Simulation summary

rev-vdW-DF2 predicts that the (1 0 1) Nb<sub>2</sub>Ir<sub>2</sub>In surface (#127) (film thickness 9.6 Å) has a calculated band gap of 0.00 eV.
RS-DDH gives SnPbTi<sub>2</sub>O<sub>6</sub> (#107) a calculated band gap of 2.45 eV.
DFT-HSE06 predicts that Cu<sub>2</sub>CdSnS<sub>4</sub> (#42) has a calculated band gap of 1.23 eV. Experimentally, Cu2CdSnS4 (stannite, I-42m) has a band gap of 1.29 eV (direct).
DFT-HSE06 gives HgZn<sub>2</sub>SSe<sub>2</sub> (#119) a calculated band gap of 1.39 eV.
DFT-HSE06 gives K<sub>6</sub>AsBi (#187) a calculated band gap of 0.52 eV.
HSEsol predicts that the (1 1 0) YTaN<sub>2</sub>O surface (#26) (film thickness 12.5 Å) has a calculated band gap of 3.46 eV. When bulk YTaN2O (alloy, Pnma) is measured, the band gap is 2.1 eV (diffuse reflectance).
HSE12s predicts that the (10-10) Cs<sub>5</sub>CuAs<sub>2</sub> surface (#166) (film thickness 7.1 Å) has a calculated band gap of 0.00 eV.
MS0 gives Hg<sub>4</sub>Tl<sub>8</sub>TeSeO<sub>2</sub> (#12) a calculated band gap of 0.00 eV.